monoclinic Cu2GeS3 (Cc), +1.5% biaxial strain in the (001) plane, other dimensions held | r²SCAN | min. optical phonon freq. at Γ (imag. as negative): 66.47 cm^-1
Ir3Zn (P4/mmm) | GGA-PBEsol | θD from elastic constants: 373.4 K
Hf₂ZnN (R3̄m), +2.4% biaxial strain parallel to (0001) | r²SCAN | cell volume per atom: 15.8 Å³ per atom
Hg3SSe2 (Cmc21) | GGA-PBEsol | min. optical phonon freq. at Γ (imag. as negative): 21.26 cm^-1
Ga₂TaNbO₈ (Cm) | GGA-PBEsol | average high-frequency dielectric constant: 4.429 | n_avg (long-wavelength limit, mean over directions): 2.104
Cu₂SiS₂Se (Imm2) | PET-OMAD-S (machine-learned potential) | formation enthalpy: -0.43 eV/atom
BaSrNi₂Si₂ (Imma) | HSE | DOS within ~0.4 eV of EF: 0.521 states/eV per atom | maximum zone-centre vibrational frequency of the computational cell: 353.4 cm^-1 | mixing enthalpy with respect to P4/nmm BaNiSi and P4/nmm SrNiSi: -0.051 meV/atom
BaPdTe₂O₆ (C2/c) | MACE-MPA-0 (machine-learned potential) | formation enthalpy: -1.55 eV/atom
Na4BaSb2 (R-3m) | PET-OMat-S+D3(BJ) (machine-learned potential) (remark: without LO-TO splitting) | top zone-centre optical mode: 204 cm^-1
Ba₂Ca₂O₂SeTe (P3m1) | r²SCAN | average electron effective mass: 0.37 mₑ
chalcopyrite zinc tin antimonide, uniaxial strain ∥ [110]: -2% | r²SCAN (remark: doubtful: the gap is so narrow that the bands may be crossed or inverted) | calculated smallest direct gap: 0.092 eV; vs experiment: unstrained ZnSnSb2 (chalcopyrite, I-42d): band gap 0.4 eV (298 K)
AgGaSe₂ (silver gallium selenide) (C2) | r²SCAN | cell volume per atom: 24.8 Å³ per atom; vs experiment: AgGaSe2 (I-42d): volume 24.42 Å³/atom (diffraction)